Compound; Space group; Theory; Computed energy band gap [eV]; experimental value
calcium dibromide; Pnma, #62; DD-r2SCANH with spin-orbit coupling; 6.62; -
K4S3Cl2; Cmc21, #36; r2SCAN+rVV10; 1.77; -
Th2InH4; I4/mcm, #140; r2SCAN; 0.00; -
SrAu3Ge; P4mm; PBE; 0.00; -
Sr3PbS4; I4/mmm; DD-RSH-CAM with spin-orbit coupling; 1.95; -
Y3Cu3Sb4; I-43d, #220; r2SCAN; 0.44; -
CaGa2Te4; I422, #97; HSE06; 0.85; -
K3AgSe2; R-3c, #167; HSE06; 2.97; -
LaPtSi; P-6m2; r2SCAN; 0.00; LaPtSi (tI12, I41md): band gap 0 eV (a metal, no gap)
NaCaLaTe3; Imm2, #44; GW (G0W0@r2SCAN); 2.51; -
LiY3SiS7; P63, #173; HSE06; 3.16; -
δ-aluminium oxide hydroxide; Pmn21, #31; HSE06; 7.97; -
Na2MgSnTe4; Pmn21, #31; r2SCAN+rVV10; 1.16; -
LiSbS2; C2/m, #12; DD-r2SCANH with spin-orbit coupling; 2.43; -
K2Pb(CO3)2; R-3m, #166; r2SCAN; 3.53; -
Pb2CdO2Cl2; C2/m; r2SCAN+rVV10; 2.73; -
CuGe2O3(PO4); R3, #146; r2SCAN+rVV10; 1.02; -
SnICl; Pnma, #62; HSE06; 3.15; -
RbAuP; P4/nmm, #129; r2SCAN+rVV10; 0.00; -
BiRhO3; Cmcm, #63; r2SCAN; 0.78; BiRhO3 (Pnma): band gap 1.3 eV (powder, diffuse reflectance)
YCuPb; P63mc, #186; PBEsol; 0.00; -
KSb2(PO4)(SO4)2; P-1; r2SCAN; 4.77; -
lithium scandium oxide; I41/amd, #141; an optimally tuned hybrid; 6.68; -
Na2MgO2; Pnma, #62; HSE06; 3.75; -